Simulation summary

Task: estimate the HSE06 result for moganite (SiO2) [C2/c].
Answer: calculated electronic band gap 7.90 eV
Measurements on SiO2 (phase not stated) find a band gap of 9.0 eV (300 K).

Q: What does HSE06 give for Mg3Rb3H2Br7 [Cmcm]?
A: The calculated electronic band gap is 5.18 eV.

Q: What does HSE06 give for Th5Y5La5H4O20F6 [Cm]?
A: The calculated electronic band gap is 5.61 eV.

Task: estimate the r2SCANh result for Zn2Cd2PS2Br [P2221].
Answer: calculated electronic band gap 2.21 eV

Q: What does DD-RSH-CAM with spin-orbit coupling give for bixbyite yttrium sesquioxide?
A: The calculated electronic band gap is 7.05 eV.
When Y2O3 (Ia-3) is measured, the band gap is 5.6 eV (approximate).

Q: What does r2SCAN+rVV10 give for AlNaTe2 [R3]?
A: The calculated electronic band gap is 2.60 eV.

Q: What does HSE06 give for CuCa2O2Br [R-3m]?
A: The calculated electronic band gap is 4.20 eV.

Task: estimate the r2SCAN result for CeNb2C3 [C2/m].
Answer: calculated electronic band gap 0.00 eV

Task: estimate the r2SCAN+rVV10 result for Ni12Sr7Cs [P3m1].
Answer: calculated electronic band gap 0.00 eV

Task: estimate the HSE06 result for TlBa2F7 [R-3].
Answer: calculated electronic band gap 4.77 eV

Task: estimate the HSE06 result for Tl2BaCdBr2F4 [P4/nmm].
Answer: calculated electronic band gap 3.49 eV

Task: estimate the HSE06+D3 result for chalcopyrite CuBS2.
Answer: calculated electronic band gap 2.65 eV
As measured, it has a band gap of 3.61 eV (powder, UV-Vis diffuse reflectance).

Task: estimate the r2SCAN+rVV10 result for Bi2Ru8Zr5Sc [P4/mmm].
Answer: calculated electronic band gap 0.00 eV

Q: What does HSE06 give for NaSiSe2 [P-1]?
A: The calculated electronic band gap is 2.67 eV.

Q: What does r2SCAN give for NbGeSb [Pnma]?
A: The calculated electronic band gap is 0.00 eV.

Q: What does HSE06 give for Th2LiN3 [Immm]?
A: The calculated electronic band gap is 0.19 eV.

Q: What does HSE06 give for InZn4K3F12 [Im-3m]?
A: The calculated electronic band gap is 5.05 eV.

Task: estimate the HSE06 result for Li3SbSe4 [Pmn21].
Answer: calculated electronic band gap 2.42 eV

Q: What does HSE06 give for DySbO3 [Pnma] (remark: 4f levels left out)?
A: The calculated electronic band gap is 3.41 eV.

Task: estimate the r2SCAN result for Ac3SiS2 [Pmma].
Answer: calculated electronic band gap 0.00 eV

Task: estimate the r2SCAN+rVV10 result for Si5C5H2 [P3m1].
Answer: calculated electronic band gap 2.41 eV

Q: What does HSE06 give for Mo2WTe6 [Pmn21]?
A: The calculated electronic band gap is 0.00 eV.

Task: estimate the HSE06 result for Sr6O5S [C2/m].
Answer: calculated electronic band gap 4.29 eV

Q: What does r2SCAN give for PtCaSr2SbTe2 [P63/mmc]?
A: The calculated electronic band gap is 0.00 eV.

Task: estimate the r2SCAN+rVV10 result for InAs5O9 [P-3].
Answer: calculated electronic band gap 0.51 eV

Q: What does HSE06 give for Mo3As5Te2 [I4/mmm]?
A: The calculated electronic band gap is 1.17 eV.

Task: estimate the HSE06 result for Na2Ba3Ca5B6N12 [P2/m].
Answer: calculated electronic band gap 3.43 eV

Task: estimate the HSE06 result for TlLuO2 [R-3m].
Answer: calculated electronic band gap 1.95 eV

Q: What does r2SCAN give for Ta7Se2S [Cm]?
A: The calculated electronic band gap is 0.00 eV.

Task: estimate the HSE06 result for GeAs2Se4 [P42/m].
Answer: calculated electronic band gap 2.29 eV

Q: What does HSE06 give for Zn3Rb2Se4 [Ibam]?
A: The calculated electronic band gap is 3.02 eV.

Task: estimate the HSE06 result for MnGeF8 [C2/m].
Answer: calculated electronic band gap 3.80 eV